Calculated properties

cesium titanium bromide (Fm-3m) / an optimally tuned hybrid with spin-orbit coupling / calculated bandgap energy: 4.00 eV [experiment: band gap 1.78 eV (indirect)]
Ba2Pb (Pnma), start: r²SCAN / GW (G0W0@r²SCAN) / calculated bandgap energy: 0.43 eV
CuCrO4 (P6422) / DFT-r2SCAN / calculated bandgap energy: 1.27 eV
KBF2(OH)2 (Cc) / an optimally tuned hybrid / calculated bandgap energy: 11.01 eV
LiCrVF6 (P4_2nm) / DFT-r2SCAN / calculated bandgap energy: 0.66 eV
ReSeI (I-4m2) / DFT-HSE06 / calculated bandgap energy: 0.66 eV
KAuTe (P6_3/mmc) / HSEsol / calculated bandgap energy: 0.00 eV
KLuTe2 (P63/mmc) / DFT-HSE06 / calculated bandgap energy: 2.10 eV
tantalum pentoxide (I4_1/amd) / DFT-r2SCAN / calculated bandgap energy: 2.81 eV [experiment: Ta2O5 (phase not stated): band gap 4.2 eV (300 K)]
Cs2AgTaS4 (Fddd) / HSEsol / calculated bandgap energy: 3.15 eV
CuPd2Te2 (Cmcm), treated as non-magnetic / DFT-r2SCAN / calculated bandgap energy: 0.00 eV
cesium lithium tungstate (Cm) / DFT-HSE06 / calculated bandgap energy: 6.25 eV
BaYb4O5 (R-3m) / DFT-r2SCAN / calculated bandgap energy: 0.00 eV
Hg2AuTe2Cl (C2) / r²SCAN+rVV10 / calculated bandgap energy: 1.88 eV
TmLuPdPt (F-43m) / DFT-PBE (remark: 4f levels left out) / calculated bandgap energy: 0.00 eV
YMg2Ga (Cmcm) / DFT-r2SCAN / calculated bandgap energy: 0.00 eV
NaSmO2 (I4_1/amd) / DFT-HSE06 (remark: 4f levels left out) / calculated bandgap energy: 5.15 eV
NaPrTiO4 (Pmc21) / DFT-r2SCAN (remark: 4f levels left out) / calculated bandgap energy: 3.09 eV
Bi2CuS2Cl3 (C2/m) / DFT-HSE06 / calculated bandgap energy: 1.53 eV
LiGeI3 (Cm) / DFT-HSE06 / calculated bandgap energy: 3.03 eV
LiBeBN2 (Cmme) / r²SCAN+rVV10 / calculated bandgap energy: 3.94 eV
palladium selenate (C2/c) / DFT-HSE06 / calculated bandgap energy: 3.31 eV
K4Cr5O10 (R-3m) / DFT-HSE06 / calculated bandgap energy: 0.00 eV
Al2SiO2N2 (P2_1/m) / DFT-HSE06 / calculated bandgap energy: 5.01 eV [experiment: Al2SiO2N2 (beta-sialon, P63/m): band gap 5.0 eV (ceramic)]